r2SCAN+rVV10 predicts that BaSb8 (P4/mmm, no. 123) has a spectral width of the hyperbolic region of 0.09 eV, a C*ab of 2, a lightness index L* of 92, an a* (CIE 1976 L*a*b*) of -1, a yellowness (b*) of -2 and a minimum principal-axis plasma energy ħω_p,min of 2.69 eV.

r2SCAN+rVV10 predicts that LiCl (F-43m) has a static dielectric constant ε0 of 4. Experimentally, LiCl (NaCl type, Fm-3m) has a static permittivity of 11.05.

r2SCAN+D4, from the optical spectrum gives HfAsTe (Immm) (wavelength: 633, thickness: 10) a free-carrier plasma frequency ωp of 1.66 eV.

a calculation of effective masses (r2SCAN on HSE06's structure, without spin-orbit coupling) predicts that GaSbO4 (P-421m) has a mh* along the lightest direction of 1.40 m0, a highest hole effective mass in any crystal direction of 2.00 m0, an energy separation to the next band at the valence band maximum of 0.74 eV, a minimum energy separation to the next conduction band for states near the CBM of 4.09 eV and a minimum VB1–VB2 splitting over states near the VBM of 0.62 eV.

PBE predicts that SrRh2Ga2 (I4/mmm) has a calculated density of 7.28 g cm⁻³, a formation energy ΔEcp relative to the most competing phases of 9 meV/atom, an atomization energy per atom of 4.34 eV per atom and an electronic density of states at the Fermi level N(EF) of 0.32 per eV per atom.

HSE06 predicts that ZnCu2O2 (C222, no. 21) has an E_f of -0.7 eV per atom.

HSE06 predicts that NaKB2O4 (R32, no. 155) has a calculated minimum direct band gap of 5.85 eV.

r²SCAN gives T2-Ta5SiB2 a calculated density of 14.21 g cm⁻³, a formation energy ΔEcp relative to the most competing phases of -38 meV/atom, an atomization energy per atom of 7.84 eV per atom and an electronic density of states at the Fermi level N(EF) of 0.30 per eV per atom.

r²SCAN predicts that PtAl (P63/mmc) has a cell volume per atom of 17 Å³ per atom.

r²SCAN gives Li2Mg2In (I4/m) a cell volume per atom of 20 Å³ per atom.

r2SCAN+rVV10 gives In5Se5Br3 (P3m1, no. 156) a highest hole effective mass in any crystal direction of 4.58 m0, an energy separation to the next band at the valence band maximum of 0.22 eV, a minimum energy separation to the next conduction band for states near the CBM of 0.38 eV, a minimum VB1–VB2 splitting over states near the VBM of 0.04 eV and a mean conduction-band effective mass parallel to the layers of 0.17 m0.

r2SCAN+rVV10 gives NaIO2F2 (P2/c, no. 13) an E_f of -1.5 eV per atom. Experiment gives NaIO2F2 (Cmcm) a formation enthalpy of -848.7 kJ/mol (298 K, solution calorimetry).

r2SCAN, of the electrons alone predicts that Pb2Fe(CN)6 (lead ferrocyanide) (P-3, no. 147) has a birefringence magnitude of 0.102 and a refraction index of 1.999.

optB86b-vdW predicts that NbBO4 (I41/amd, no. 141) has an E_f of -2.7 eV per atom.

a model fitted to full electron-phonon transport (PBEsol, on bands fitted to HSE06's, with spin-orbit coupling) gives Ga2SeS (P63mc, no. 186) (carriers: holes) a highest direction-averaged hole power factor (PF), modeled by a fit to full matrix elements of 6.8 μW/(cm K²).

r²SCAN gives TlKO (Pnma, no. 62) a magnetic moment of 0.0 Bohr magnetons per atom.